{"compound": "InTeCl", "space_group": "C2/m", "method": "r²SCAN+rVV10", "heat of formation [eV/atom]": -0.82}
{"compound": "ordered ScSi0.25Ge0.75", "space_group": "Cm", "method": "BEEF-vdW", "electronic density of states near the Fermi level (within about 0.2 eV) [states/eV per atom]": 0.521}
{"compound": "TaMnCoRh", "space_group": "I-4m2", "method": "PBEsol+DMFT", "max. long-lived d moment (PM state) [Bohr magnetons]": 2.237, "instantaneous d-shell moment (maximum over sites) [Bohr magnetons]": 2.823}
{"compound": "ordered Mg0.4Zn0.6S", "space_group": "Imm2", "system": "+1% uniaxial strain along [010], other dimensions held", "method": "HSE06", "computed VBM–CBM gap [eV]": 3.61}
{"compound": "ordered Hf2Fe2CuRhAl0.5In1.5", "space_group": "Fmm2", "method": "vdW-DF2", "electronic density of states near the Fermi level (within about 0.4 eV) [states/eV per atom]": 0.587, "maximum atom-resolved spin moment [Bohr magnetons]": 0.937}
{"compound": "KLiZn3O4", "space_group": "Cm", "method": "HSE06", "computed direct gap Eg,dir [eV]": 3.329}
{"compound": "NpB2Si", "space_group": "R-3m", "method": "PBEsol", "total magnetic moment per atom [μ_B/atom]": 0.87}
{"compound": "SnC", "space_group": "R3m", "method": "GAM", "mean atomic volume [Å^3/atom]": 16.6}
{"compound": "RuNi4Al5", "space_group": "P4/mmm", "method": "PBEsol", "electronic density of states near the Fermi level (within about 0.2 eV) [states/eV per atom]": 0.458}
{"compound": "TaTiN", "space_group": "P4/nmm", "method": "r²SCAN", "mass per unit volume [g cm⁻³]": 10.63, "average nearest-neighbor distance ⟨dNN⟩ [angstrom]": 2.218, "lattice constant a [angstrom]": 3.065, "c [angstrom]": 8.078, "average distance from the Ti site to its first coordination shell [angstrom]": 2.263}
{"compound": "Sc4Pd3", "space_group": "R-3m", "method": "LDA", "electronic density of states near the Fermi level (within about 0.2 eV) [states/eV per atom]": 0.896}
{"compound": "Sc5HfMn4", "space_group": "P4/mmm", "method": "PBEsol", "total magnetic moment per atom [μ_B/atom]": 0.78}
{"compound": "Zr3Ru2Pt", "space_group": "P4/mmm", "system": "+3% biaxial strain in the (001) plane", "method": "LAK", "electronic density of states near the Fermi level (within about 0.2 eV) [states/eV per atom]": 0.798}
{"compound": "dry ice (CO2)", "method": "r²SCAN+D3(BJ)", "conduction-band effective mass [m_e]": 0.71}
{"compound": "Fe2Au6Cu", "space_group": "C2/m", "method": "LDA", "electronic density of states near the Fermi level (within about 0.2 eV) [states/eV per atom]": 0.945, "spin polarisation in the vicinity of the Fermi level [%]": -70.00, "maximum atom-resolved spin moment [Bohr magnetons]": 2.899}
{"compound": "Bi2RuTiO6", "space_group": "R-3m", "method": "MACE-MPA-0 (machine-learned potential)", "mean atomic volume [Å^3/atom]": 13.1}
{"compound": "Ta2TiMo5", "space_group": "I4/mmm", "method": "PET-MAD-S 1.6 (machine-learned potential)", "bulk elastic modulus [GPa]": 176}
{"compound": "VMnCoNi", "space_group": "Pmmm", "method": "PBEsol+SOC", "remark": "doubtful", "total magnetic moment per atom [μ_B/atom]": 0.39}
{"compound": "Hf5Mn4Cu", "space_group": "P4/mmm", "method": "N12", "heat of formation [eV/atom]": -0.22}
{"compound": "Li2ZnSiSe2Te2", "space_group": "C2", "method": "HSE06", "computed direct gap Eg,dir [eV]": 2.325, "orientationally averaged effective hole mass (harmonic average) [m_e]": 0.971}
{"compound": "PbSnTe2", "space_group": "P-1", "method": "rev-vdW-DF2", "mean atomic volume [Å^3/atom]": 33.0}
{"compound": "Bi2S3", "space_group": "Pccn", "system": "+1.6% biaxial strain in the (001) plane", "method": "r²SCAN", "remark": "doubtful", "conduction-band effective mass [m_e]": 0.36, "measured": "Bi2S3 (Pnma): electron mass = 0.76 m_e (polycrystal, 3.4e+19 carriers per cm³, 295 K)"}
{"compound": "PbFCl-type LaSF", "method": "GW (G0W0 from HSE06)", "E_onset (α = 10 μm⁻¹) [eV]": 4.548, "optical reflectivity at a wavelength of 589 nm [%]": 16.34, "real part of the complex refractive index at 589 nm": 2.357, "extinction coefficient k at 589 nm": 0.000, "real part of the complex refractive index at 193 nm": 2.721, "extinction coefficient k at 193 nm": 1.215, "measured": "refractive index = 2.06 (at 589 nm, middle principal value)"}
{"compound": "ordered Cd0.25Zn0.75S0.75Te0.25", "space_group": "R3m", "method": "N12", "mean atomic volume [Å^3/atom]": 22.6}